Calculated properties

At the r2SCAN+rVV10 level, BSe (space group No. 186) shows a cell volume per atom of 16.3 Å³/atom. According to r²SCAN, HfCl2F2 (space group I4/mmm) has a cell volume per atom of 25.1 Å³/atom. According to r²SCAN, intermetallic CaCuAl2 (space group No. 63) has a cell volume per atom of 19.2 Å³/atom. According to r²SCAN, SbPO4 (space group P21/m) has a cell volume per atom of 14.0 Å³/atom. At the r²SCAN level, Hf5Sn2N4 (space group P-3m1) shows a cell volume per atom of 15.3 Å³/atom. According to r²SCAN, ZrP2 (zirconium phosphide) (space group No. 62) has a cell volume per atom of 16.8 Å³/atom. Experimentally, it has a volume of 16.69 Å³/atom (diffraction). At the r²SCAN level, CdRh2S4 (cadmium rhodium sulfide) (space group No. 227) shows a cell volume per atom of 18.9 Å³/atom. At the r²SCAN level, Th2RuPtSb4 (space group P-4m2) shows a cell volume per atom of 24.5 Å³/atom. At the r2SCAN+rVV10 level, TlLaS2 (space group R-3m) shows a cell volume per atom of 28.8 Å³/atom. According to r²SCAN, KNa2RhH4 (potassium sodium rhodium hydride) (space group No. 87) has a cell volume per atom of 13.7 Å³/atom. At the r²SCAN level, NaMgSbO4 (space group P1) shows a cell volume per atom of 13.2 Å³/atom. At the r²SCAN level, In2Ti5N4 (indium titanium nitride) (space group No. 166) shows a cell volume per atom of 12.4 Å³/atom. According to r²SCAN, cubic Laves phase NaAu2 has a cell volume per atom of 20.1 Å³/atom. When it is measured, the volume is 20.16 Å³/atom (diffraction). According to r²SCAN, Mg3Cd (space group P63/mmc) has a cell volume per atom of 21.4 Å³/atom. At the GGA-PBE level, ThGe (space group Fm-3m) shows a cell volume per atom of 28.1 Å³/atom. When ThGe (Fm-3m) is measured, the volume is 27.45 Å³/atom (diffraction). At the r²SCAN level, LiGe2N3 (space group No. 36) shows a cell volume per atom of 11.1 Å³/atom.